Task: estimate the GGA-PBE result for hexagonal ZrNiAl (space group P-62m, no. 189) (+2% isotropic strain within the (11-20) plane).
Answer: lattice constant a 6.953 Å, lattice parameter c 3.600 Å, density 5.964 g/cm³, average nearest-neighbour interatomic distance 2.586 Å, smallest first-neighbour distance of aluminum 2.450 Å and largest Al–ligand distance in the first coordination shell 3.079 Å
Experimentally, unstrained ZrNiAl (P-62m) has a = 6.915 Å (X-ray diffraction).

Q: What does GGA-PBEsol give for CsRbAg4I6 (space group Amm2)?
A: The lattice constant a is 5.799 Å, the b lattice parameter is 11.20 Å, the lattice parameter c is 13.99 Å, the density is 5.156 g/cm³, the average nearest-neighbour interatomic distance is 2.971 Å and the smallest first-neighbour distance of iodine is 2.773 Å.

Q: What does PBE+U give for Gd2IrSi3 (space group P6/mmm)?
A: The lattice constant a is 8.198 Å and the lattice parameter c is 4.088 Å.

Q: What does GGA-PBEsol give for trigonal GaAl2 (space group P-3m1, no. 164) (-2.4% isotropic strain within the (0001) plane)?
A: The lattice constant a is 2.795 Å.

Task: estimate the LDA result for orthorhombic Ba2YGaTe5 (space group Cmc21, no. 36) (under uniaxial strain of -2.4% in the [001] direction).
Answer: lattice constant a 4.447 Å, b lattice parameter 20.05 Å, lattice parameter c 13.41 Å, density 5.951 g/cm³, average nearest-neighbour interatomic distance 2.905 Å and smallest first-neighbour distance of gallium 2.575 Å
When Ba2YGaTe5 (Cmc21) is measured, a = 4.441, b = 20.035, c = 14.053 Å (153 K, diffraction, on the paper's own axes).

Q: What does GGA-PBE give for Ba2ZnAsBi (space group Ima2) (+2.4% uniaxial strain along [100])?
A: The lattice constant a is 7.096 Å, the b lattice parameter is 7.125 Å, the lattice parameter c is 14.01 Å, the density is 5.852 g/cm³, the average nearest-neighbour interatomic distance is 2.980 Å and the smallest first-neighbour distance of bismuth is 2.922 Å.

Q: What does GGA-PBE give for orthorhombic Co4Pd (space group Cmcm, no. 63) (under uniaxial strain of +1.5% in the [100] direction)?
A: The lattice constant a is 13.33 Å, the b lattice parameter is 4.382 Å, the lattice parameter c is 4.098 Å, the density is 9.496 g/cm³, the average nearest-neighbour interatomic distance is 2.471 Å and the smallest first-neighbour distance of cobalt is 2.444 Å.

Q: What does GGA-PBEsol give for orthorhombic InBi (space group Pmmn, no. 59)?
A: The lattice constant a is 5.549 Å, the b lattice parameter is 6.201 Å, the lattice parameter c is 3.371 Å, the density is 9.271 g/cm³, the average nearest-neighbour interatomic distance is 3.101 Å and the smallest first-neighbour distance of indium is 3.101 Å.

Task: estimate the GGA-PBEsol result for trigonal Si3CGe2 (space group P3m1, no. 156).
Answer: lattice constant a 3.641 Å, lattice parameter c 9.117 Å, density 3.832 g/cm³, average nearest-neighbour interatomic distance 2.152 Å, smallest first-neighbour distance of carbon 1.904 Å and largest C–ligand distance in the first coordination shell 1.904 Å

Q: What does GGA-PBEsol give for orthorhombic TaTi3Si3Ge (space group Pmm2, no. 25) (+1.2% isotropic strain within the (001) plane)?
A: The lattice constant a is 3.619 Å, the b lattice parameter is 4.474 Å, the lattice parameter c is 7.421 Å, the density is 6.654 g/cm³, the average nearest-neighbour interatomic distance is 2.574 Å and the smallest first-neighbour distance of silicon is 2.552 Å.

Task: estimate the PBE+U result for cubic MgCo3Sn4O12 (space group Im-3, no. 204).
Answer: lattice constant a 7.782 Å

Q: What does GGA-PBEsol give for trigonal Ga5AlN5P (space group P3m1, no. 156)?
A: The lattice constant a is 3.260 Å, the lattice parameter c is 16.22 Å, the density is 5.304 g/cm³, the average nearest-neighbour interatomic distance is 1.970 Å, the smallest first-neighbour distance of phosphorus is 2.211 Å and the largest P–ligand distance in the first coordination shell is 2.361 Å.

Task: estimate the GGA-PBEsol result for rhombohedral Li4TaCo3O8 (space group R-3m, no. 166).
Answer: lattice constant a 5.823 Å, lattice parameter c 14.67 Å, density 5.937 g/cm³, average nearest-neighbour interatomic distance 2.026 Å, smallest first-neighbour distance of lithium 2.073 Å and largest Li–ligand distance in the first coordination shell 2.164 Å

Q: What does GGA-PBEsol give for a sheet of W2MoS6?
A: The lattice constant a is 3.143 Å, the b lattice parameter is 16.33 Å, the average nearest-neighbour interatomic distance is 2.395 Å, the geometric thickness (center to center of the outermost atoms) is 3.135 Å, the smallest first-neighbour distance of sulfur is 2.390 Å and the largest S–ligand distance in the first coordination shell is 2.401 Å.

Task: estimate the rVV10 result for trigonal Ge2VBiS5 (space group P3m1, no. 156) (pressurized to 3 GPa).
Answer: lattice constant a 3.791 Å, lattice parameter c 14.91 Å, density 5.059 g/cm³, average nearest-neighbour interatomic distance 2.604 Å, smallest first-neighbour distance of germanium 2.651 Å and largest Ge–ligand distance in the first coordination shell 2.746 Å

Q: What does GGA-PBEsol give for monoclinic ZrTi7N4 (space group Cm, no. 8) (+1% isotropic strain within the (001) plane)?
A: The lattice constant a is 10.04 Å, the b lattice parameter is 6.145 Å, the lattice parameter c is 4.922 Å, the density is 5.276 g/cm³, the average nearest-neighbour interatomic distance is 2.074 Å and the smallest first-neighbour distance of zirconium is 2.178 Å.

Q: What does GGA-PBEsol give for monoclinic Ga3AlB2N6 (space group Cm, no. 8)?
A: The lattice constant a is 11.08 Å, the b lattice parameter is 2.980 Å, the lattice parameter c is 7.015 Å, the density is 5.080 g/cm³, the average nearest-neighbour interatomic distance is 1.703 Å and the ∠(a, c) of the conventional cell is 105.2 deg.

Task: estimate the r²SCAN result for Li5PS4Cl2 (space group Amm2) (+0.5% biaxial strain in the (001) plane).
Answer: lattice constant a 7.200 Å, b lattice parameter 10.42 Å, density 1.980 g/cm³, average nearest-neighbour interatomic distance 2.223 Å, smallest first-neighbour distance of sulfur 2.051 Å and largest S–ligand distance in the first coordination shell 2.053 Å

Task: estimate the GGA-PBE result for trigonal Cd4Hg2SSe5 (space group P3m1, no. 156) (+1.6% isotropic strain within the (11-20) plane).
Answer: lattice constant a 4.396 Å, lattice parameter c 21.74 Å, density 5.929 g/cm³, average nearest-neighbour interatomic distance 2.673 Å, smallest first-neighbour distance of cadmium 2.625 Å and largest Cd–ligand distance in the first coordination shell 2.713 Å

Task: estimate the GGA-PBEsol result for tetragonal ScTaO4 (space group P-4m2, no. 115).
Answer: lattice constant a 3.482 Å, lattice parameter c 5.138 Å, density 7.729 g/cm³, average nearest-neighbour interatomic distance 2.012 Å and minimum nearest-neighbour distance for Ta 1.976 Å

Task: estimate the rev-vdW-DF2 result for trigonal Ge2As2Te5 (space group P-3m1, no. 164) (under uniaxial strain of +1% in the [11-20] direction).
Answer: lattice constant a 4.154 Å, lattice parameter c 16.61 Å, density 6.206 g/cm³, average nearest-neighbour interatomic distance 2.915 Å, smallest first-neighbour distance of germanium 2.957 Å and largest Ge–ligand distance in the first coordination shell 2.990 Å
In experiments on unstrained Ge2As2Te5 (trigonal, P-3m1), a = 4.084, c = 17.01 Å and the density is 6.3 g/cm³ (X-ray density).

Q: What does r²SCAN give for rhombohedral Al4NPSb2 (space group R3m, no. 160) (pressurized to 1 GPa)?
A: The lattice constant a is 3.917 Å, the lattice parameter c is 39.16 Å, the density is 3.795 g/cm³ and the average nearest-neighbour interatomic distance is 2.293 Å.

Q: What does GGA-PBEsol give for antiperovskite Co3SnC (magnetic ordering: ferromagnetic)?
A: The lattice constant a is 3.800 Å, the density is 9.309 g/cm³ and the average nearest-neighbour interatomic distance is 2.057 Å.
In experiments on Co3SnC (Pm-3m), a = 3.812 Å (298 K, powder X-ray diffraction).

Q: What does GGA-PBE give for high-temperature hexagonal CsCuCl3 (space group P63/mmc)?
A: The lattice constant a is 7.335 Å, the lattice parameter c is 6.047 Å, the density is 3.569 g/cm³ and the average nearest-neighbour interatomic distance is 2.704 Å.
As measured, it has a = 7.229, c = 6.149 Å (α, single crystal, 470 K, X-ray diffraction).